{"compound": "orthorhombic AlAsGa3Sb3", "space_group": "Pmm2", "system": "(100) in-plane biaxial strain of +2.4%", "method": "HSE06 hybrid DFT", "calculated bandgap energy [eV]": 0.43}
{"compound": "hexagonal SSeSn", "space_group": "P6_3mc", "method": "DD-RSH-CAM", "calculated bandgap energy [eV]": 1.66, "experimental value": "SSeSn (alloy, P-3m1): band gap 1.59 eV (nanostructure, diffuse reflectance)"}
{"compound": "rhombohedral NaSbTe2", "space_group": "R-3m", "method": "r2SCAN meta-GGA", "calculated bandgap energy [eV]": 0.97, "experimental value": "NaSbTe2 (alloy, Fm-3m): band gap 0.47 eV"}
{"compound": "Ga2PAs", "space_group": "P3m1", "method": "HSE06 hybrid DFT", "calculated bandgap energy [eV]": 1.66, "experimental value": "Ga2PAs (alloy, F-43m): band gap 2.0 eV (300 K)"}
{"compound": "tetragonal Br2Cs2K2O", "space_group": "I4/mmm", "system": "using the Cs2K2OI2 cell parameters", "method": "HSE06 hybrid DFT", "calculated bandgap energy [eV]": 2.43}
{"compound": "trigonal CdLiNaO2", "space_group": "P3m1", "system": "(11-20) in-plane biaxial strain of -3%", "method": "r2SCAN meta-GGA", "calculated bandgap energy [eV]": 1.53}
{"compound": "cubic AgCaMgY", "space_group": "F-43m", "system": "uniaxial strain ∥ [110]: +3.6%", "method": "HSE06 hybrid DFT", "calculated bandgap energy [eV]": 0.00}
{"compound": "tetragonal Cd2CuTi2Zr", "space_group": "I4/mmm", "method": "HISS", "remark": "doubtful: it relaxed to a cell whose proportions differ from the given one's by over 8%", "calculated bandgap energy [eV]": 0.00}
{"compound": "Ta4C2PS", "space_group": "P-6m2", "method": "r2SCAN+SOC", "calculated bandgap energy [eV]": 0.00}
{"compound": "Cu2Sb-type AlGeMn", "space_group": "P4/nmm", "system": "(110) in-plane biaxial strain of -2%", "method": "DFT-LDA", "calculated bandgap energy [eV]": 0.00, "experimental value": "unstrained AlGeMn (P4/nmm): band gap 0 eV (metallic, no gap)"}
{"compound": "C54 TiSi2", "space_group": "Fddd", "system": "+2.4% uniaxial strain along [100], other dimensions held", "method": "HSE06 hybrid DFT", "calculated bandgap energy [eV]": 0.00, "experimental value": "unstrained TiSi2 (face-centred orthorhombic, Fddd): band gap 0 eV (a metal, no gap)"}
{"compound": "alpha-NaFeO2-type HfN2Sr", "space_group": "R-3m", "system": "(0001) in-plane biaxial strain of -1%", "method": "HSEsol", "calculated bandgap energy [eV]": 1.01}
{"compound": "orthorhombic GeSi3", "space_group": "Pmm2", "method": "HISS", "calculated bandgap energy [eV]": 0.99}
{"compound": "In4AlSb5", "space_group": "I-4m2", "method": "HSE06 hybrid DFT", "calculated bandgap energy [eV]": 0.61}
{"compound": "monoclinic As2BaGeO8", "space_group": "C2/m", "system": "+1% equibiaxial strain in (001), other strain components zero", "method": "SCAN", "calculated bandgap energy [eV]": 3.62}
{"compound": "tetragonal Hf4Zr", "space_group": "I4/m", "system": "using the Sc4Zr cell parameters", "method": "HSE06 hybrid DFT", "calculated bandgap energy [eV]": 0.00}